Experimentally, LiI (Fm-3m) has an optical gap of 5.94 eV (lowest exciton peak). When zinc blende LiI is calculated with PBE, the calculated smallest valence-to-conduction band separation at the same k-point is 4.38 eV.

When YBeScO$_4$ (space group Pnma, #62) is calculated with HSE06, the calculated smallest valence-to-conduction band separation at the same k-point is 6.14 eV.